PBEsol predicts that orthorhombic La2IrSn4 (#38) (biaxially strained by +3% in the (010) plane) has a V/N of 27 Å³/atom.
PBEsol predicts that Ba4Ti2PtO10 (Cmce) (+3% uniaxial strain along [010]) has a V/N of 15 Å³/atom. In the lab, unstrained Ba4Ti2PtO10 (Cmce) shows a volume of 14.81 Å³/atom (diffraction).
WC gives hexagonal ScZn3C2 (#191) a V/N of 12 Å³/atom.
PET-OMat-S (machine-learned potential) predicts that rhombohedral LaCeH6 (#166) (-3.6% biaxial strain in (11-20), no Poisson relaxation) has an E(ε) − E(0) of 15.51 meV per atom and an average in-plane normal stress (+ tensile, − compressive) of -7.161 GPa.
PET-MAD-S 1.6 (machine-learned potential) predicts that trigonal ordered Ta0.5Nb0.5C (#164) has a speed of sound (shear waves, polycrystal) of 3.425 km/s and a θD from the mean sound velocity of 506.9 K.
optB88-vdW predicts that monoclinic ordered Ge0.1Si0.9 (#8) (fixed SnSi9 cell) has a calculated bandgap of 0.7 eV.
WC predicts that rhombohedral CdZn3SSe3 (#160) has a formation enthalpy of -0.7 eV atom⁻¹.
r2SCAN gives rhombohedral ordered Ga0.5Al1.5O3 (#148) (R-3 atomic arrangement with 12% mixed pairs) (remark: doubtful: it includes the strain energy of another functional's geometry) a formation enthalpy of -3.0 eV atom⁻¹.
r2SCAN gives monoclinic Au2P3 (#12) (+1.5% [001] uniaxial strain) a V/N of 19 Å³/atom. In experiments on unstrained Au2P3 (C2/m), the volume is 18.77 Å³/atom (diffraction).
PET-OMat-S+D3(BJ) (machine-learned potential) gives monoclinic Sb6S2Se3Te4 (#8) a V/N of 28 Å³/atom.
rigid-ion Morse (force field) predicts that tetragonal ordered Ge0.25Si0.75O2 (#81) (remark: doubtful) has a V/N of 18 Å³/atom.
PBE predicts that Zr2Co2In (P4/mbm) has a formation enthalpy of -0.4 eV atom⁻¹.
PBEsol predicts that monoclinic Na3AuH4O4 (#8) has a cell parameter a of 10.99 angstrom, a cell length b of 6.584 angstrom, a lattice constant c of 3.562 angstrom, a ρ_calc of 4.536 g/cm³, a mean nearest-neighbour (NN) spacing of 1.424 angstrom and a lattice angle β of the conventional cell of 108.5 °.
GLLB-SC gives orthorhombic Ba2ZrTiO6 (#38) (biaxially strained by +3% in the (001) plane) a calculated bandgap of 4.9 eV. Experimentally, unstrained Ba2ZrTiO6 (alloy, Pm-3m) has a band gap of 3.3 eV (diffuse reflectance).
LDA gives monoclinic YScTa2O8 (#3) (-1.5% [100] uniaxial strain) (remark: doubtful) a conduction-band effective mass of 1.42 m_e.
PBE gives VF2 (P42/mnm) (+0.5% biaxial strain in the (001) plane) a lowest zone-centre optic mode frequency (negative when imaginary) of 73.64 cm⁻¹.